monoclinic In2Ge2O7, (110) surface plane, 10.5 Å slab
functional: PBE0@PBE
calculated band gap: 4.13 eV
measured: bulk In2Ge2O7 (C2/m): band gap 4.43 eV

Al4In8P10SbAs (space group Cm)
functional: PBE+D3
conduction-band effective mass: 0.08 m_e

delta-TiN
functional: PBEsol
remark: doubtful: it includes the strain energy of another functional's geometry
ΔH_f: -1.95 eV/atom
measured: formation enthalpy -80 kcal/mol (298 K)

SiSe2 (space group I-42d), (110) surface plane, 8.0 Å slab
functional: PBE0@PBE
CBM depth below vacuum: 3.69 eV

ordered ZnTe0.25Se0.75 (space group P-43m)
functional: r2SCAN
a-axis length: 5.780 Å

Zr2SSe3 (space group Cm)
functional: MACE-MPA-0+D3(BJ) (machine-learned potential)
cell volume per atom: 24.0 Å3/atom

Ac (space group Fm-3m)
functional: r2SCAN+D3(BJ)-ATM
average DOS within approximately ±0.2 eV of the Fermi level: 1.851 states/eV per atom

TiWSi2 (space group Imm2), (100) surface plane, 4.6 Å slab
functional: MACE-MPA-0 (machine-learned potential)
surface energy: 2.01 J/m2

NiCoHfSi2 (space group I-4m2), (100) surface plane, 3.7 Å slab
functional: PET-OMat-S (machine-learned potential)
surface energy: 2.06 J/m2

BiSbSe2I2 (space group P2_1/m)
functional: PBE+D3(BJ)
ΔH_f: -0.53 eV/atom

CaYScTe2Se2 (space group P2/m)
functional: PET-OMat-S+D3(BJ) (machine-learned potential)
ΔH_f: -1.64 eV/atom

SiO2 (space group P6_322)
functional: r2SCAN+rVV10
conduction-band effective mass: 0.55 m_e
measured: SiO2 (amorphous): electron mass 0.5 m_e (film, tunnelling effective mass, thermally grown thin oxide, Fowler-Nordheim tunnelling)

Ga3Al2AsSb4 (space group Cm), (010) surface, 4.3 Å film
functional: PBEsol
ionisation energy: 5.06 eV

GaInNAs (space group Pmc2_1)
functional: PBEsol
ΔH_f: -0.05 eV/atom

Zn5MgTe6 (space group P1), neutral vacancy on the Zn sublattice (site 2 of 5), 24 atoms/cell
functional: revTPSS
remark: doubtful: the moment doesn't fit the electron count, so bands are partly filled on this k-mesh
cell spin magnetic moment: 0.539 Bohr magnetons
max. atomic spin moment m_s: 0.079 Bohr magnetons

SiC (space group P-6m2), sheet, 2 layers
functional: LDA
remark: doubtful
CBM depth below vacuum: 3.55 eV
measured: SiC (4H, P63mc): electron affinity 3.2 eV

ScYLa2O6 (space group R3)
functional: r2SCAN
remark: doubtful: it includes the strain energy of another functional's geometry
energy of mixing ΔE_mix (reference states: Y3ScO6 and La3ScO6, both in space group R3): -48.63 meV/atom

ZrSiC2 (space group R3m), (11-20) surface plane, 9.9 Å slab
functional: PBEsol
calculated smallest valence-to-conduction band gap at the same k-point: 0.841 eV

InS (space group R3m), atomically thin sheet, 2 monolayers
functional: LDA
cleavage energy: 0.26 J/m2

ordered W0.5Mo0.5GeSi (space group P4mm)
functional: LAK
average DOS within approximately ±0.4 eV of the Fermi level: 0.121 states/eV per atom

CuCsCl2Br (space group Cmcm)
functional: PBEsol
average DOS within approximately ±0.2 eV of the Fermi level: 0.749 states/eV per atom
near-E_F spin polarization: -81.51 %
max. atomic spin moment m_s: 0.497 Bohr magnetons

Al12Mo (space group Im-3), neutral Mo on the Al site, 26 atoms/cell
functional: LDA
average DOS within approximately ±0.4 eV of the Fermi level: 0.401 states/eV per atom

ordered In0.5Ga0.25Al0.25P0.5As0.5 (space group Pm)
functional: rev-vdW-DF2
energy of mixing ΔE_mix (reference states: Ga3AlP2As2 and In3AlP2As2, both in space group Pm): 5.812 meV/atom

TiMoGeSi3 (space group C2), (100) surface, 8.3 Å film
functional: PBE
average DOS within approximately ±0.2 eV of the Fermi level: 0.569 states/eV per atom

ordered Si0.5Sn0.5 (space group P6_3mc), (11-20) surface plane, H-terminated 8.5 Å slab
functional: r2SCAN
calculated smallest valence-to-conduction band gap at the same k-point: 2.018 eV

Al3Zr (space group C2/m)
functional: LAK
average DOS within approximately ±0.4 eV of the Fermi level: 0.236 states/eV per atom

ordered Ta0.25Nb0.75N (space group Imm2)
functional: PET-MAD-S 1.6 (machine-learned potential)
lowest zone-centre optic mode frequency (negative when imaginary): 170.4 cm-1

Ni3Cd2Sn2 (space group C2/m), (001) surface, 9.8 Å film
functional: optB88-vdW
remark: doubtful: it includes the strain energy of another functional's geometry
surface energy: 1.07 J/m2

LiH2OCl (space group Cmcm)
functional: r2SCAN
ΔH_f: -1.48 eV/atom
measured: formation enthalpy -712.5 kJ/mol, or -1.477 eV/atom (powder, 298.15 K, National Bureau of Standards evaluation of thermochemical measurements)

Ni2CoSi6 (space group Immm), neutral vacancy on the Si sublattice (next to 2 Co and 2 Ni), 36 atoms/cell
functional: PBEsol
avg. 1NN radial relaxation around the defect (+ outward, − inward): 0.002 Å
maximum host-atom displacement Δr_max: 0.042 Å

ordered Cd0.5Hg0.5Te (space group P3m1), (11-20) surface plane, 9.2 Å slab
functional: PET-MAD-S 1.6 (machine-learned potential)
surface energy: 0.20 J/m2

Pd2GeSi (space group Pmma), (100) surface, 9.8 Å film
functional: PBEsol
calculated band gap: 0.00 eV